{"formula": "tetragonal O₂Ti", "sg": "P4₂/n, no. 86", "case": "(001) surface plane", "xc": "r2SCAN", "valence band maximum below the vacuum level [eV]": 7.99, "experiment": "O2Ti (P42/mnm): ionisation energy 7.36 eV (single crystal, (001) face, photoelectron spectroscopy)"}
{"formula": "monoclinic Fe₇Ge", "sg": "C2/m, no. 12", "case": "(010) surface plane", "xc": "r2SCAN+rVV10", "surface energy γ [J m⁻²]": 2.59}
{"formula": "tetragonal MgS", "sg": "I4/mcm, no. 140", "xc": "r2SCAN, harmonic", "lowest optical phonon frequency ω_opt(Γ) in r2SCAN (< 0 if imaginary) [1/cm]": 77, "highest optical phonon frequency at the Gamma point calculated with r2SCAN without LO/TO splitting [1/cm]": 386, "min. cell-doubling phonon freq. (r2SCAN, imaginary as negative) [1/cm]": 23, "r²SCAN minimum phonon frequency (negative if imaginary, otherwise set to 0) [1/cm]": 0, "upper limit of the r2SCAN phonon spectrum [1/cm]": 434, "average phonon frequency ⟨ω⟩ calculated with r2SCAN [1/cm]": 232, "experiment": "MgS (Fm-3m): highest zone-centre phonon 240 cm⁻¹ (infrared spectroscopy)"}
{"formula": "orthorhombic B₂Ni₂Tc", "sg": "Pnnm, no. 58", "xc": "r2SCAN", "density [g/cc]": 8.51, "energy relative to competing phases [meV per atom]": 56, "cohesive energy of the solid [eV atom⁻¹]": 5.87, "electronic density of states at the Fermi level N(E_F) [per eV per atom]": 0.69}
{"formula": "cubic CsH₆RhSr", "sg": "F4̄3m, no. 216", "xc": "HSE06", "calculated minimum vertical gap between the valence and conduction bands [eV]": 4.03, "calculated E_g^SOC [eV]": 3.98}
{"formula": "cubic CCrMnTi₃V", "sg": "F4̄3m, no. 216", "xc": "r2SCAN", "compression modulus [GPa]": 127}
{"formula": "hexagonal ReB2", "sg": "P63/mmc", "xc": "PBEsol", "shear elastic modulus [GPa]": 285, "Young's modulus E [GPa]": 675, "experiment": "shear modulus 276 GPa (polycrystal, 300 K, resonant ultrasound spectroscopy), Young's modulus 712 GPa"}
{"formula": "hexagonal Co₃Er₂Fe₁₄", "sg": "P6₃/mmc, no. 194", "xc": "r2SCAN", "density [g/cc]": 8.42, "energy relative to competing phases [meV per atom]": 36, "electronic density of states at the Fermi level N(E_F) [per eV per atom]": 0.54}
{"formula": "monoclinic O₅Pd₂SiZn", "sg": "P2/c, no. 13", "xc": "r2SCAN", "mean atomic volume [Å^3/atom]": 12.8}
{"formula": "LiPN2", "sg": "I-42d", "xc": "HSE06", "calculated minimum vertical gap between the valence and conduction bands [eV]": 6.02}
{"formula": "orthorhombic LiN₃Si₂", "sg": "Cmc2₁, no. 36", "case": "(110) surface plane", "xc": "r2SCAN", "valence band maximum below the vacuum level [eV]": 5.68}
{"formula": "monoclinic Al₂CaMnO₆", "sg": "C2/m, no. 12", "xc": "r2SCAN+U+rVV10", "calculated minimum vertical gap between the valence and conduction bands [eV]": 3.34}